Simulation summary

PET-MAD-S 1.6 (machine-learned potential) predicts that intermetallic Ti4Mo3 [C2/m] has a mean atomic volume of 16.1 Å^3/atom.
DFT-PBEsol gives Zr2IrPtGaAl [Amm2] (remark: doubtful: it relaxed to a cell whose proportions differ from the given one's by over 8%) a mean atomic volume of 16.6 Å^3/atom.
SevenNet-l3i5 (machine-learned potential) predicts that intermetallic IrPt7Ni2 [Cm] has a mean atomic volume of 14.7 Å^3/atom.
DFT-PBEsol gives intermetallic VRh3Ga2 [P4/mmm] a mean atomic volume of 13.3 Å^3/atom.
DFT-PBEsol predicts that NaSr2O6I [Fm-3m] has a mean atomic volume of 13.6 Å^3/atom.
r2SCAN+rVV10 predicts that hafnium nickel aluminum antimonide (Hf2Ni2AlSb) [I-42d] has a mean atomic volume of 17.7 Å^3/atom.
DFT-r2SCAN predicts that sodium antimony disulfide [C2/m] has a mean atomic volume of 22.7 Å^3/atom. As measured, NaSbS2 (P-1) has a volume of 23.95 Å³/atom (diffraction).
SevenNet-0 (machine-learned potential) predicts that Ba2Sc2O2Te3 [C2/m] has a mean atomic volume of 27.0 Å^3/atom.